Crystal & Symmetry & Case & Functional & Remark & Result & observed \\
\hline
TaWSi4 & Cmmm & - & MACE-MPA-0 (machine-learned potential) & - & E_form -0.37 eV atom⁻¹ & - \\
La2TiAlSe6 & P4/mmm & - & GGA-PBEsol & - & E_form -1.23 eV atom⁻¹ & - \\
zinc-blende SiC & - & (001) in-plane biaxial strain of +1%, no out-of-plane cell relaxation & GGA-PBEsol & without LO-TO splitting & highest optical phonon frequency at Γ 769 1/cm & unstrained SiC (3C (zinc blende), F-43m): highest zone-centre phonon 797.5 cm⁻¹ (292 K, FTIR reflectance) \\
GeSiN2O & Cc & +1% (100) biaxial strain & GGA-PBE & - & maximum distance from O to its first-shell neighbors 1.780 Å; strain perpendicular to the (100) plane -0.412 % & - \\
TiVNbCo9 & P4mm & - & MACE-MPA-0 (machine-learned potential) & - & mean atomic volume 11.6 A^3/atom & - \\
hexagonal GeSb2Te4 & - & - & r²SCAN & doubtful: it includes the strain energy of another functional's geometry & E_form 0.04 eV atom⁻¹ & formation enthalpy -79.14 kJ/mol (layered tetradymite-like, 298 K, silver-saturated, extrapolated from 455-505 K, EMF of galvanic cells) \\
Cs2HgF4 & I4/mmm & +3% biaxial strain in the (001) plane & MACE-MPA-0+D3(BJ) (machine-learned potential) & - & mean atomic volume 23.7 A^3/atom & - \\
Ni2InSn & Fm-3m & +2% (001) biaxial strain & GGA-PBE & - & D_calc 9.052 g/cc; mean nearest-neighbour distance 2.756 Å; distance from indium to the closest atom in its first coordination shell 2.756 Å; maximum distance from In to its first-shell neighbors 2.756 Å; strain perpendicular to the (001) plane -2.497 % & - \\
Sr2HfTiO6 & I4/m & - & GGA-PBEsol & doubtful & me* 0.77 mₑ & - \\
CaPb2Zr3O9 & P4mm & on the lattice of CaPb2Ti3O9 & GGA-PBEsol & - & computed lowest direct band-gap energy E_dir 3.095 eV & - \\
YTaO4 & I4_1md & - & r²SCAN & - & computed E_gap 3.76 eV & YTaO4 (phase not stated): optical gap 5.2 eV (luminescence excitation spectrum) \\
WMo2ReSe8 & P-6m2 & -1% biaxial strain in the (0001) plane & PBE+D3(BJ) & doubtful: the average over energy may be far from the value at the Fermi level itself, and can even change the other way & density of electronic states g(E) within roughly 0.4 eV on either side of the Fermi level 0.243 states/eV per atom & - \\